Computed values

Crystal  Space group  System  Theory  Volume per atom [Å3/atom]  observed
Eu2Ag6AlGa3  P-6m2  -  PET-OMat-S (machine-learned potential)  20.9  -
Rh2Sn3Pb  Fmm2  under 3 GPa  r2SCAN+SOC  19.8  -
VW2  P-3m1  -  optB88-vdW  15.3  -
orthorhombic yttrium indium oxide  -  +0.8% biaxial strain parallel to (010)  r²SCAN  13.0  unstrained YInO3 (P63cm): volume 13.86 Å³/atom (diffraction)
ilmenite-type ZnSnO3  R-3  +1.5% biaxial strain in the (0001) plane  rigid-ion Morse (force field)  11.4  -
GaAl3  C2/m  -  r²SCAN  16.2  -
CdGaAsSe  R3m  -  PBEsol  25.2  -
Na3BiSe4  Cmmm  -  HISS  25.5  -
CaAu2Si2  I4/mmm  -  rSCAN  18.9  volume 18.70 Å³/atom (diffraction)
Nb10CoRh  C2/m  +1.5% biaxial strain parallel to (100)  PET-OMat-S (machine-learned potential)  17.5  -
CdHgTe2  Pmn2_1  -  PET-OMat-S (machine-learned potential)  36.7  -
Fe5S4  I4/m  -  SOGGA  11.9  -
CuHg2AlTe4  I-4  -  PET-MAD-S 1.6 (machine-learned potential)  31.2  -
Zr3MoN4  Pmm2  -  PET-OMat-S (machine-learned potential)  11.5  -
TiPt2  Immm  -  TM  15.1  -
Au5Al  P-62m  -  PBEsol  16.6  -
Ba2SrCu3O6  C2/m  -  HSE06  14.5  -
Co3Ga2Ge  Cmmm  -  r2SCAN+rVV10  11.6  -
Sn2GeSTe2  P3m1  under 4 GPa  PBEsol  25.0  -
SnGeSeTe  Pmc2_1  -  r2SCAN+rVV10  27.9  -
strontium thioaluminate  I422  -1.6% biaxial strain parallel to (110)  LDA  21.6  -
GaBrI2  P-1  under 2 GPa  rVV10  33.5  -
LaTiNO2  I2_12_12_1  -  MACE-MPA-0+D3(BJ) (machine-learned potential)  12.3  -
Al2B2PAs3  Cm  -  PBEsol  17.3  -